DFT results

| formula | symmetry | case | theory | remark | result | observed |
|---|---|---|---|---|---|---|
| WMoSe₂Te₂ | P3m1, trigonal | vanadium dopant on a tungsten site, sublattice concentration 1/4 | SCAN | doubtful: it includes the strain energy of another functional's geometry | substitution energy -0.7 eV | - |
| Ga₃ScAl₂N₆ | P31m, trigonal | - | MACE-MPA-0+D3(BJ) (machine-learned potential) | - | shear modulus (Hill average) 89.70 GPa; Young's modulus (Hill average) 228.7 GPa; elastic constant C11 309.9 GPa; elastic constant C12 135.1 GPa; elastic constant C13 85.45 GPa; elastic constant C33 297.1 GPa | - |
| (100) PtGe₂ surface | Pnnm, orthorhombic | 11.7-Å-thick slab | CHGNet 0.3.0 (machine-learned potential) | - | surface energy 0.8 J/m² | - |
| (112̄0) CaCdGeP₂ surface | P6₃mc, hexagonal | 5.9-Å-thick slab | DFT-PBE | - | ionization potential 4.6 eV | - |
| CuBS2 | I-42d | (110) surface, 3.6 Å film | DFT-PBE | - | computed smallest direct gap 2.118 eV | CuBS2 (I-42d): optical gap 3.61 eV (at an unstated temperature, by diffuse reflectance, on a powder) |
| MnTaSe₂Te₂ | P6̄m2, hexagonal | lead dopant on a manganese site, sublattice concentration 1/4 | DFT (LDA) | not the ground state; doubtful: it includes the strain energy of another functional's geometry | substitution energy 1.6 eV | - |
| PbSe | - | ultrathin sheet | DFT-PBE | - | electron affinity 3.0 eV | - |
| SnCuO2 | P4/nmm | (100) surface, 5.7 Å film | revPBE+D3(BJ) | doubtful: it includes the strain energy of another functional's geometry | surface energy 0.7 J/m² | - |
| Ni2GeSi | Pmc21 | (010) surface, 17.2 Å film | DFT-PBE | - | work function 4.4 eV | - |
| Zr₃TaTe₈ | P2/m, monoclinic | ultrathin sheet, 2 monolayers | PBE+D3(BJ) | doubtful | density of states within about 0.2 eV of the Fermi level 0.479 states/eV per atom | - |
| NbMo3Se8 | P-6m2 | Sb substituting for Nb, 1 in 4 | PBE+D3(BJ) | - | lattice constant a 3.328 Å; lattice constant c 25.45 Å; mean distance from the doped site to its 6 nearest neighbours 2.736 Å; change in volume per atom 1.396 % | - |
| (110) NbMo surface | Pm3̄m, cubic | 6.8-Å-thick slab | DFT-PBEsol | - | density of states within about 0.2 eV of the Fermi level 1.168 states/eV per atom | - |
| Sn₂Si₃Ge₅ | Cm, monoclinic | neutral germanium monovacancy (site 2 of 3), vs. pure elements, 30 atoms/cell | DFT-PBEsol | - | defect formation energy 2.0 eV | - |
| Ni₂CuTe₄ | Fd3̄m, cubic | - | LAK | doubtful: it includes the strain energy of another functional's geometry | energy of formation -0.1 eV per atom | - |
| chalcopyrite CdSiAs2 | I-42d | In substituting for Cd, 1 in 8 | r²SCAN+rVV10 | - | computed widest gap near the Fermi level 0.826 eV; computed gap between filled and empty levels 0.000 eV | undoped CdSiAs2 (chalcopyrite, I-42d): band gap 1.55 eV (298 K, direct) |
| (112̄0) Be₃ZnS₂Te₂ surface | R3m, rhombohedral | 7.7-Å-thick slab | vdW-DF-cx | doubtful: it includes the strain energy of another functional's geometry | surface energy 0.6 J/m² | - |
| Os₃RuP₈ | C2/m, monoclinic | - | GLLB-SC | - | hole mass (harmonic mean over directions) 0.358 m_e | - |
| Ga₂Al₂N₃Sb | Pm, monoclinic | neutral antimony-on-gallium antisite defect (next to 1 N), vs. pure elements, 32 atoms/cell | DFT-PBEsol | - | defect formation energy 0.7 eV | - |
| HfPtGe2 | Pmn21 | - | DFT-PBEsol | - | volume 18 Å³ per atom | - |
| Sc3In3GaN7 | Cm | - | DFT-PBEsol | - | lattice constant a 5.542 Å; lattice constant b 3.200 Å; lattice constant c 18.30 Å | - |
| face-centered cubic Li | - | - | DFT (r2SCAN) | - | computed band gap 0.0 eV | Li (bcc, Im-3m): band gap 0 eV (a metal, no gap) |
| wurtzite SiGe | P63mc | (11-20) surface, 9.9 Å film, hydrogen-capped | DFT-PBE | - | ionization potential 4.6 eV | - |
| Sc2AlN3 | I4/mmm | (001) surface, 6.5 Å film | PW91 | - | ionization potential 3.1 eV | - |
| Sc3InN4 | I4/mmm | C substituting for N (next to 2 In and 4 Sc), 6.25% C | DFT-PBEsol | doubtful | net spin moment of the cell 0.320 μB; largest spin moment on one atom 0.061 μB | - |
| TiHfCN | R-3m | - | DFT-PBE | - | density of states within about 0.4 eV of the Fermi level 0.309 states/eV per atom | - |
| GeSiN₂O | Cm, monoclinic | neutral germanium monovacancy, 30-atom supercell | revPBE+D3(BJ) | - | net spin moment of the cell 4 μB; largest spin moment on one atom 1.062 μB | - |
| ScIn₂AlO₆ | R3, rhombohedral | - | DFT-PBEsol | - | lattice constant a 5.276 Å; lattice constant c 14.06 Å | - |
| low quartz (SiO₂) | - | (0001) face, 12.9-Å-thick slab | DFT-PBE | - | ionization potential 8.4 eV | SiO2 (amorphous): ionisation energy 9.4 eV |
| InGaAlSb₃ | Imm2, orthorhombic | - | DFT-PBEsol | - | energy of formation -0.1 eV per atom | - |
| delta3-MoN | - | neutral hydrogen at an interstitial site, 32-atom supercell | DFT-PBE | - | density of states within about 0.4 eV of the Fermi level 0.400 states/eV per atom | - |
| (001) NaTl surface | Fd3̄m, cubic | 5.8-Å-thick slab | DFT-PBEsol | doubtful: it includes the strain energy of another functional's geometry | surface energy 0.4 J/m² | - |
| Ge₃Si₃N₈ | Pm, monoclinic | carbon dopant on a nitrogen site (site 3 of 8), sublattice concentration 1/16 | PBE+D3 | - | net spin moment of the cell 1 μB; largest spin moment on one atom 0.241 μB | - |